Calculated properties

RuSTe [#8], +1% equibiaxial strain in (001); PBEsol; a-axis lattice constant: 18.81 Å; cell length b: 3.744 Å; unit-cell parameter c: 5.086 Å; density: 7.253 g/cc; average distance from each atom to its closest neighbor: 2.410 Å; shortest bond length from Te to its first coordination sphere: 2.543 Å
Pt2NiAg2Cu7 [Pmmm], at 16 GPa; PBEsol; a-axis lattice constant: 3.517 Å; cell length b: 3.707 Å; unit-cell parameter c: 10.94 Å; density: 12.91 g/cc; average distance from each atom to its closest neighbor: 2.497 Å; shortest bond length from Ag to its first coordination sphere: 2.507 Å
BaCaV2O6 [P-6m2]; PBE; a-axis lattice constant: 5.665 Å; unit-cell parameter c: 4.706 Å; density: 4.765 g/cc; average distance from each atom to its closest neighbor: 2.117 Å
TiPtSi2 [#31], -3% equibiaxial strain in (100); PBE; a-axis lattice constant: 4.186 Å; cell length b: 5.487 Å; unit-cell parameter c: 4.957 Å; density: 8.725 g/cc; average distance from each atom to its closest neighbor: 2.511 Å; shortest bond length from Ti to its first coordination sphere: 2.538 Å
Cu6SeS5 [Cm]; PBEsol; a-axis lattice constant: 6.633 Å; cell length b: 3.718 Å; unit-cell parameter c: 16.24 Å; density: 5.144 g/cc; average distance from each atom to its closest neighbor: 2.206 Å; conventional unit-cell parameter β: 90.23 deg
C15b MgCu4Sn; PBE; a-axis lattice constant: 7.088 Å; density: 7.410 g/cc; average distance from each atom to its closest neighbor: 2.643 Å [experiment: a = 7.044 Å (cubic, ordered Cu2Mg (C15) type, X-ray diffraction)]
LuAuSn [F-43m]; r2SCAN; a-axis lattice constant: 6.610 Å; density: 11.29 g/cc; average distance from each atom to its closest neighbor: 2.862 Å [experiment: a = 6.565 Å (diffraction)]
PbGa [#119]; PBE; a-axis lattice constant: 5.722 Å; unit-cell parameter c: 3.230 Å; density: 8.698 g/cc; average distance from each atom to its closest neighbor: 2.973 Å
ordered In0.5Ga0.5N [#8], -0.8% strain applied along the [100] axis; PBE; a-axis lattice constant: 12.39 Å; cell length b: 3.396 Å; unit-cell parameter c: 5.908 Å; density: 6.404 g/cc; average distance from each atom to its closest neighbor: 2.021 Å; shortest bond length from In to its first coordination sphere: 2.129 Å
HfTlAlBi2 [#115]; PBEsol; a-axis lattice constant: 4.150 Å; unit-cell parameter c: 8.964 Å; density: 8.905 g/cc; average distance from each atom to its closest neighbor: 2.985 Å; shortest bond length from Bi to its first coordination sphere: 2.944 Å; maximum first-shell bond length around bismuth: 3.168 Å
Fe3NiB2 [#42]; LDA; a-axis lattice constant: 4.092 Å; cell length b: 6.929 Å; unit-cell parameter c: 7.033 Å; density: 8.255 g/cc; average distance from each atom to its closest neighbor: 2.088 Å; shortest bond length from Fe to its first coordination sphere: 2.097 Å
CdZnSe2 [R3m], +3% biaxial strain in the (0001) plane; PBEsol; a-axis lattice constant: 4.258 Å; unit-cell parameter c: 20.00 Å; density: 5.327 g/cc; average distance from each atom to its closest neighbor: 2.513 Å; shortest bond length from Zn to its first coordination sphere: 2.438 Å; maximum first-shell bond length around zinc: 2.548 Å
Cs2CdS2O6 [#166], at 6 GPa; PBEsol; a-axis lattice constant: 5.522 Å; unit-cell parameter c: 19.40 Å; density: 5.234 g/cc; average distance from each atom to its closest neighbor: 1.875 Å; shortest bond length from O to its first coordination sphere: 1.545 Å; maximum first-shell bond length around oxygen: 1.545 Å
Ga3AlAs2Bi2 [#6], +2% equibiaxial strain in (001); PBE; a-axis lattice constant: 7.601 Å; cell length b: 4.387 Å; unit-cell parameter c: 7.453 Å; density: 5.713 g/cc; average distance from each atom to its closest neighbor: 2.592 Å; shortest bond length from Al to its first coordination sphere: 2.611 Å
GeBiSbTe4 [#160], -0.8% strain applied along the [1-100] axis; rev-vdW-DF2; a-axis lattice constant: 4.298 Å; unit-cell parameter c: 40.23 Å; density: 7.035 g/cc; average distance from each atom to its closest neighbor: 3.013 Å; shortest bond length from Ge to its first coordination sphere: 2.892 Å; maximum first-shell bond length around germanium: 3.074 Å
Sb10Te3 [#166]; PBEsol; a-axis lattice constant: 4.316 Å; unit-cell parameter c: 73.63 Å; density: 6.712 g/cc; average distance from each atom to its closest neighbor: 2.971 Å; shortest bond length from Te to its first coordination sphere: 3.013 Å; maximum first-shell bond length around tellurium: 3.394 Å [experiment: a = 4.289, c = 75.51 Å (293 K, diffraction)]
Cs2CoC2O6 [#43]; PBE+U; a-axis lattice constant: 12.45 Å; cell length b: 18.21 Å; unit-cell parameter c: 7.327 Å
tetragonal K2SnCl6 [P4/mnc], +1.2% biaxial strain in the (001) plane; PBE; a-axis lattice constant: 7.288 Å; unit-cell parameter c: 10.42 Å; density: 2.457 g/cc; average distance from each atom to its closest neighbor: 2.663 Å; shortest bond length from Sn to its first coordination sphere: 2.473 Å; maximum first-shell bond length around tin: 2.478 Å [experiment: unstrained K2SnCl6 (P4/mnc): a = 7.058, c = 9.978 Å (diffraction); unstrained K2SnCl6 (cubic, Fm-3m): density 2.71 g/cm³]
Ta3W2Pt5 [#123], -2.25% equibiaxial strain in (001); PBEsol; a-axis lattice constant: 2.697 Å; unit-cell parameter c: 20.83 Å; density: 20.68 g/cc; average distance from each atom to its closest neighbor: 2.697 Å; shortest bond length from Pt to its first coordination sphere: 2.697 Å; maximum first-shell bond length around platinum: 2.851 Å
MgZn2Te3 [#156]; r2SCAN; a-axis lattice constant: 4.392 Å; unit-cell parameter c: 21.71 Å; density: 4.924 g/cc; average distance from each atom to its closest neighbor: 2.670 Å; shortest bond length from Mg to its first coordination sphere: 2.740 Å; maximum first-shell bond length around magnesium: 2.804 Å
ordered Ni3Ge0.5Si0.5 [#123], -2% equibiaxial strain in (001); PBEsol; a-axis lattice constant: 3.424 Å; unit-cell parameter c: 7.135 Å; density: 8.990 g/cc; average distance from each atom to its closest neighbor: 2.421 Å; shortest bond length from Si to its first coordination sphere: 2.421 Å; maximum first-shell bond length around silicon: 2.441 Å
In4GaAs3Sb2 [#8]; PBEsol; a-axis lattice constant: 14.50 Å; cell length b: 4.369 Å; unit-cell parameter c: 10.68 Å; density: 5.629 g/cc; average distance from each atom to its closest neighbor: 2.612 Å; conventional unit-cell parameter β: 119.5 deg
Pb2HfSnO6 [#25], +1% equibiaxial strain in (010); r2SCAN; a-axis lattice constant: 4.157 Å; cell length b: 5.749 Å; unit-cell parameter c: 5.928 Å; density: 9.467 g/cc; average distance from each atom to its closest neighbor: 2.112 Å; shortest bond length from Hf to its first coordination sphere: 2.018 Å
CdZn5S6 [#156]; PBEsol; a-axis lattice constant: 3.827 Å; unit-cell parameter c: 18.98 Å; density: 4.357 g/cc; average distance from each atom to its closest neighbor: 2.334 Å; shortest bond length from Zn to its first coordination sphere: 2.311 Å; maximum first-shell bond length around zinc: 2.337 Å